## Ta3Hf2Si4 (No. 14), (100)-oriented surface, 12.8 Å thick layer
DFT-r2SCAN results
average distance from each atom to its closest neighbor: 2.548 Å
film thickness t from the outermost nuclear positions: 11.84 Å
shortest interatomic distance: 2.379 Å

## 2H-SnS2 (P-3m1)
r²SCAN+rVV10 results
theoretical minimum vertical band gap: 2.215 eV
measured: smallest direct gap = 2.88 eV (optical measurement)

## Hf2Ir (I4/mmm)
DFT-HSE06 results
remark: doubtful: it includes the strain energy of another functional's geometry
formation energy per atom: -0.8 eV per atom

## Ga2AlAs3 (Cc)
r²SCAN+D3(BJ)+SOC results
theoretical bandgap energy: 1.3 eV

## silicon monoselenide (No. 36), nanosheet, 1-layer-thick film
DFT (LDA) results
CBM depth below vacuum: 4.1 eV

## Zr4N3 (No. 2), O-for-N substitution (ON) (site 1 of 2), 1 in every 12 substituted
HSEsol results
electronic DOS in a window of about ±0.4 eV centered on the Fermi energy: 0.311 states/eV per atom

## LiSrCuF6 (P312), O substituting for F, 1 in 18
v2-sregTM results
M_tot per cell: 7.011 μ_B
largest on-site spin moment: 1.156 μ_B

## Sc6MnBi2 (P-62m)
DFT-PBEsol results
bulk modulus B0: 74 GPa

## AlCsSe2 (No. 40), (110)-oriented surface, 11.0 Å thick layer
N12-SX results
remark: doubtful: it includes the strain energy of another functional's geometry
surface energy γ: 0.4 J/m²

## Zn2Hg2Se3Te (No. 115), neutral interstitial F (F_{i}), supercell of 32 atoms
HISS results
remark: doubtful
M_tot per cell: 1 μ_B

## Zn2Rh5Ti (No. 139), (100)-oriented surface, 3.9 Å thick layer
DFT (LDA) results
electronic DOS in a window of about ±0.2 eV centered on the Fermi energy: 1.379 states/eV per atom

## Cu6Pd6La (No. 12), neutral Pd vacancy (VPd) (site 3 of 3), supercell size: 26 atoms, reference: pure elements
N12 results
remark: doubtful: it includes the strain energy of another functional's geometry
defect formation enthalpy ΔHf: 1.9 eV

## GaRh2Sc4 (No. 166), (0001)-oriented surface, 7.3 Å thick layer
DFT-r2SCAN results
WF: 2.8 eV

## CuBaK2N6O12 (No. 69), neutral K vacancy (VK), supercell of 44 atoms
DFT-PBEsol results
electronic DOS in a window of about ±0.4 eV centered on the Fermi energy: 0.156 states/eV per atom
spin polarization P close to the Fermi level: -13.89 %
M_tot per cell: 2.994 μ_B
largest on-site spin moment: 0.585 μ_B

## Hg2U (No. 191), (11-20)-oriented surface, 10.1 Å thick layer
DFT-HSE06 results
electronic DOS in a window of about ±0.2 eV centered on the Fermi energy: 0.557 states/eV per atom
spin polarization P close to the Fermi level: -21.89 %
largest on-site spin moment: 2.751 μ_B

## In5Al3As8 (Cm), Ge substituting for Al (site 2 of 3), 1 in 6
MS1 results
remark: doubtful: it includes the strain energy of another functional's geometry
substitutional energy: 1.8 eV

## WCuBa2O6 (No. 139), N-for-O substitution (NO) (5-fold site), 1 in every 24 substituted
r²SCAN+rVV10 results
theoretical widest DOS gap near the Fermi level EF: 1.067 eV
theoretical electronic gap between occupied and empty levels: 0.000 eV

## In4AlP3As2 (I-4m2)
r²SCAN+D3(BJ) results
hole effective mass (harmonic mean over directions): 0.173 mₑ

## B1 scandium monosulfide, B-for-S substitution (BS), x_B = 6.25%
DFT-r2SCAN results
electronic DOS in a window of about ±0.4 eV centered on the Fermi energy: 0.507 states/eV per atom

## Nb2Hf2CN2 (No. 44), (100)-oriented surface, 11.0 Å thick layer
PET-MAD-S 1.6 (machine-learned potential) results
surface energy γ: 1.8 J/m²

## AgCa5 (No. 12), neutral Ag vacancy (VAg), Ca-rich limit, 36-atom supercell
DFT-HSE06 results
remark: doubtful: it includes the strain energy of another functional's geometry
defect formation enthalpy ΔHf: 0.4 eV

## Cu5Mg (No. 155), (10-10)-oriented surface, 6.5 Å thick layer
DFT-PBEsol results
electronic DOS in a window of about ±0.2 eV centered on the Fermi energy: 0.378 states/eV per atom

## GaIr8Nb2Y4Si5 (No. 35), well-separated dopants
PET-OMat-S (machine-learned potential) results
pairwise interaction energy ΔE_int (positive = repulsive): 0.045 eV

## AgZnCuY3 (No. 139)
DFT-HSE06 results
mean atomic volume: 23 Å³ per atom

## AlW2NbN4 (No. 156), (11-20)-oriented surface, 4.5 Å thick layer
DFT-r2SCAN results
CBM depth below vacuum: 3.3 eV

## A15 IrV3 (No. 223), Li-for-Ir substitution (Li_{Ir}), 1 in every 8 substituted
MS-B86bl results
electronic DOS in a window of about ±0.4 eV centered on the Fermi energy: 0.800 states/eV per atom

## TaHfB4 (No. 191)
DFT-PBEsol results
theoretical bandgap energy: 0.0 eV

## SnZnPb2Se2Te2 (No. 2)
SOGGA results
electronic DOS in a window of about ±0.4 eV centered on the Fermi energy: 0.198 states/eV per atom

## BaMgAu2Ga (I-4m2), Ag substituting for Au, 1 in 10
DFT-HSE06 results
electronic DOS in a window of about ±0.4 eV centered on the Fermi energy: 0.448 states/eV per atom

## RhTiP (No. 189), (10-10)-oriented surface, 10.8 Å thick layer
DFT-HSE06 results
theoretical bandgap energy: 0.0 eV

## Ta2ScYO8 (No. 5), N-for-O substitution (NO) (site 4 of 4), 1 in every 16 substituted
DD-r²SCANH results
remark: doubtful
theoretical widest DOS gap near the Fermi level EF: 3.112 eV

## Sr2LiAgTe2F2 (P-4m2)
DFT-r2SCAN results
mean atomic volume: 22 Å³ per atom